DFT results

crystal & symmetry & system & experiment & functional & result \\
\hline
Bi2Te2Se & P21/m & - & - & PBEsol & volume 32.2 Å^3/atom \\
Ca2AuO2Br & R-3m & -4.5% biaxial strain in the (0001) plane & - & HSE06 & calculated smallest direct gap 3.908 eV; E(ε) − E(0) 34.47 meV atom⁻¹; mean in-plane stress (negative in compression) -6.465 GPa \\
BeCd$_2$O$_3$ & Imm2, No. 44 & at the lattice parameters of BeMg$_2$O$_3$ & - & LDA & calculated smallest direct gap 0.714 eV \\
scheelite-type CaWO$_4$ & - & -0.75% (001) biaxial strain & - & PET-MAD-S 1.6 (machine-learned potential) & E(ε) − E(0) 0.860 meV atom⁻¹; mean in-plane stress (negative in compression) -1.426 GPa \\
HfPt$_2$Se$_6$ & R$\bar{3}$, No. 148 & - & - & r2SCAN+D3(BJ) & lowest zone-center optical phonon frequency (negative if imaginary) -48.77 cm-1 \\
CaSb$_2$TiO$_6$ & R3, No. 146 & - & - & MACE-MPA-0 (machine-learned potential) & formation energy -2.30 eV atom⁻¹ \\
ZrS$_3$ & P2$_1$/m, No. 11 & -2.4% (001) biaxial strain & ZrS3 (P21/m): electron mobility = 10.3 cm²/(V s) (2.3e+16 carriers per cm³, 289 K, Hall mobility, Hall effect) & PBEsol on HSE06 bands with spin–orbit coupling & one-third of the trace of the electron mobility tensor at 300 K 84.33 cm²/(V s); directionally averaged electron mobility in the plane of the applied strain at T = 300 K 106.8 cm²/(V s); electron mobility μ$_⊥$ (perpendicular to the strained plane, T = 300 K) 39.34 cm²/(V s); orientation-averaged mobility of holes at 300 K 52.82 cm²/(V s); 300 K average hole mobility in the plane of the applied strain 72.03 cm²/(V s); μ$_h$ (300 K, perpendicular to the strained plane) 14.41 cm²/(V s) \\
TiIr$_7$ & Fm$\bar{3}$m, No. 225 & biaxially strained by +2% in the (001) plane, cell otherwise fixed & - & GFN1-xTB (tight binding) & lowest zone-center optical phonon frequency (negative if imaginary) 72.23 cm-1 \\